PBE0@PBE predicts that SnGeSeTe in Pm has a calculated energy band gap of 1.3 eV.
PBEsol predicts that rhombohedral AlInO3 in R3c has a calculated energy band gap of 2.4 eV.
PBE gives the rhombohedral ZnBe3S2Te2 (11-20) surface in R3m (5.8 Å thick) a calculated energy band gap of 1.6 eV.
AM05 gives the hexagonal Bi3Na (0001) surface in P63/mmc (8.4 Å thick) a calculated energy band gap of 0.0 eV.
PBE predicts that the monoclinic TiZrS4 (0 1 0) surface in P21/m (5.5 Å thick) has a calculated energy band gap of 0.5 eV.
HSE06+D3(BJ) predicts that a film with its surfaces parallel to the (010) planes of CaSb2 (approximately 9 Å thick, with Ba on the outermost Ca sites) has a calculated energy band gap of 0.0 eV.
LDA predicts that orthorhombic Cd2SSe in Pmn21 has a calculated energy band gap of 0.4 eV.
PBE predicts that the trigonal Mg2SrN2 (11-20) surface in P-3m1 (7.3 Å thick) has a calculated energy band gap of 0.7 eV.
PBE predicts that Ag2AlF5 in P4/mmm has a calculated energy band gap of 1.8 eV.
LDA predicts that tetragonal Ti2SrBaO6 in P4/mmm has a calculated energy band gap of 1.8 eV. Experimentally, Ba0.5Sr0.5TiO3 (alloy, Pm-3m) has an optical gap of 3.96 eV (film).
PBEsol predicts that the orthorhombic PtTiSi (0 1 0) surface in Pnma (3.8 Å thick) has a calculated energy band gap of 0.0 eV.
HSE06 gives the trigonal In6SbAs2P3 (10-10) surface in P31m (13.0 Å thick) a calculated energy band gap of 1.5 eV.
PBEsol gives the rhombohedral Si2GeSn (11-20) surface in R3m (slab thickness 6.1 Å, H-passivated) a calculated energy band gap of 1.4 eV.
optB86b-vdW gives tetragonal TaRb2CsO8 in I-42m a calculated energy band gap of 3.2 eV.
HSE06@PBE predicts that orthorhombic GaInN2 in Pmn21 has a calculated energy band gap of 1.6 eV. In the lab, In0.5Ga0.5N (alloy, wurtzite, P63mc) shows a band gap of 1.75 eV (film, 295 K, optical absorption).
HSE06@PBE gives a nanosheet of rhombohedral Bi2Te2S in R-3m (3L) a calculated energy band gap of 0.7 eV. Measurements on bulk Bi2Te2S (R-3m) find a band gap of 0.22 eV (polycrystal, from the Seebeck coefficient against temperature).